LaRh2B2C (I4/mmm): calculated and measured properties

### Lattice constant c
| source | value | notes |
|---|---|---|
| DFT-PBEsol | 10.27 Å | calculated |
| DFT-r2SCAN | 10.31 Å | calculated |
| DFT-PBE | 10.34 Å | calculated |
| lab | 10.247 Å | polycrystal, powder X-ray diffraction |

### Lattice constant a
| source | value | notes |
|---|---|---|
| DFT-r2SCAN | 3.884 Å | calculated |
| DFT-PBE | 3.896 Å | calculated |
| DFT-PBEsol | 3.851 Å | calculated |
| lab | 3.896 Å | polycrystal, powder X-ray diffraction |